* HfZr2TiO8 (Pm), +2.4% shear strain between [010] and [100]: PBE+U theoretical lowest direct bandgap 2.799 eV
* InP: GW (G0W0 from PBE) theoretical lowest direct bandgap 0.923 eV [observed: band gap = 1.35 eV (cubic (-43m))]
* ZnCd3Se2Te2 (Cm, no. 8), -3% uniaxial strain along [001], other dimensions held: HSE06@PBE theoretical lowest direct bandgap 1.319 eV
* ordered InSe0.5S0.5 (P-3m1, no. 164), +1% biaxial strain in the (0001) plane: rVV10 theoretical lowest direct bandgap 0.260 eV
* Cd5Se2Te3 (I-4m2), +3.6% shear strain between [110] and [001]: PBEsol theoretical lowest direct bandgap 0.381 eV
* ordered In1.5Ga0.5O3 (R3, no. 146), -2.4% biaxial strain in the (0001) plane: PBE theoretical lowest direct bandgap 1.355 eV
* HgPSe3 (C2/m): PBE0@PBE theoretical lowest direct bandgap 2.005 eV
* NbAgO3 (Cmcm, no. 63), -0.5% uniaxial strain along [001]: PBEsol theoretical lowest direct bandgap 0.861 eV [observed: NbAgO3 (Pbcm): optical gap = 2.8 eV (roughly, at an unstated temperature, by optical absorption, on a polycrystal)]